| Formula | Space group | observed | Method | Shear modulus [GPa] | Young's modulus E [GPa] |
|---|---|---|---|---|---|
| trigonal CdZn₄Te₅ | P3m1 | - | r²SCAN+rVV10 | 21 | 56 |
| tetragonal Ba₄Nb₆O₁₃ | I4/mmm | - | r2SCAN | 85 | 216 |
| Hg2Mo3I8 | P-1 | - | r²SCAN+rVV10 | 6 | 16 |
| rhombohedral Zr₃N₄ | R3̄m | Zr3N4 (Pnma): Young's modulus 171.5 GPa (film, mean of five paired hardness and modulus readings) | PBEsol | 75 | 200 |
| orthorhombic Cd₂SiO₄ | Fddd | - | r2SCAN | 45 | 122 |
| cubic Zr₂RuSb₂ | F4̄3m | - | r2SCAN | 50 | 131 |
| Ti2OsAl | Fm-3m | - | r2SCAN | 40 | 112 |
| MgZn3 | P63/mmc | - | r²SCAN+rVV10 | 16 | 43 |
| monoclinic MgHf₂N₃ | C2/m | - | r2SCAN | 170 | 410 |
| Sc3Hf2TiC4 | P3m1 | - | r2SCAN | 97 | 234 |
| MnSn2O6 | P42/mnm | - | r²SCAN+U | 107 | 275 |
| Pd2Cu10AgAu11 | P4mm | - | r2SCAN | 36 | 101 |
| cubic Y₆Ni₂₃ | Fm3̄m | - | r2SCAN | 58 | 153 |
| tetragonal Sr₅Ir₄As₄Br₂F₄ | P4/nmm | - | r²SCAN+rVV10 | 40 | 101 |
| Mg5SnV12O36 | C2/m | - | r2SCAN | 45 | 110 |
| orthorhombic ZrSiO | Cmcm | - | r2SCAN | 38 | 105 |